First-principles data

Q: What does r²SCAN give for RuB2 in Pmmn?
A: The highest phonon frequency is 829 cm-1, the mean phonon frequency is 475 cm-1, the Debye temperature of the mean phonon frequency is 911 K, the widest phonon gap is 128 cm-1, the zero point energy is 88.4 meV/atom and the isochoric specific heat at 298 K is 0.395 J/(g K).
In the lab, RuB2 (Pmmn) shows a Debye temperature of 720 K (orthorhombic layered, puckered boron honeycomb, calorimetric, low-temperature heat capacity).

Task: estimate the HSE06+SOC result for conduction-band electrons in Tl3BiCl6 in P4_2/m, no. 84.
Answer: Seebeck coefficient at 600 K (doping 1e+18 per cm³) -565 μV/K, Seebeck coefficient at 600 K (doping 1e+19 per cm³) -369 μV/K, Seebeck coefficient at 600 K (doping 1e+20 per cm³) -189 μV/K and Seebeck coefficient at 600 K (doping 1e+21 per cm³) -41 μV/K

Task: estimate the HSE06+SOC result for valence-band holes in normal spinel MgIn2S4.
Answer: highest power factor over relaxation time (300 K) 43 ×10¹⁰ W/(m K² s), highest power factor over relaxation time (600 K) 59 ×10¹⁰ W/(m K² s) and highest power factor over relaxation time (900 K) 66 ×10¹⁰ W/(m K² s)

Task: estimate the r²SCAN result for Sm(HCO2)3 in R3m, no. 160.
Answer: mean phonon frequency (Sm) 136 cm-1, mean phonon frequency (H) 1671 cm-1, mean phonon frequency (C) 916 cm-1 and mean phonon frequency (O) 489 cm-1